According to r2SCAN+rVV10, Si6B2As4O21 [P3] has a density of 3.01 g/cm³, an energy above competing phases of 55 meV/atom and a cohesive energy of 5.84 eV/atom.
According to anisotropic Eliashberg theory in PBEsol, CdAgLa [P-62m] has a superconducting temperature by anisotropic Eliashberg theory of 2.1 K.
According to DFT-PBEsol, Pd3Ga7 [Im-3m] has a mean linear thermal expansion at 300 K in the full quasi-harmonic approximation by PBEsol of 13.1 10⁻⁶/K and a share of the other modes' expansion at 300 K that stiffening modes cancel, by PBEsol of 5 %.
According to DFT-HSE06, SrGa2Te4 [I422] has a volume of 33.4 Å³ per atom. Measurements on SrGa2Te4 (Cccm) find a volume of 32.54 Å³/atom (diffraction).
At the a learned potential, at 300 K with vibrations, on a structure that the potential relaxed and DFT didn't level, Cu2P [Fm-3m] shows a volume at 300 K with vibrations by a learned potential of 13.80 Å³ per atom.
According to r2SCAN+D4, GaTeCl [P1] has a density of 4.34 g/cm³ and an energy above competing phases of 18 meV/atom. When GaTeCl (phase not stated) is measured, the density is 4.17 g/cm³.
According to DFT-r2SCAN, ReSr3N4 [Fmm2] has a density of 6.13 g/cm³, an energy above competing phases of 143 meV/atom, a cohesive energy of 4.84 eV/atom and a states at Fermi level of 0.41 per eV per atom.
According to r2SCAN+rVV10, YSiBr [P-3m1] has a share of sunlight that a flat surface absorbs of 49 %, a plasmonic quality −ε1/ε2 at 633 nm of 0.00 and a reflectance at 633 nm of 52 %.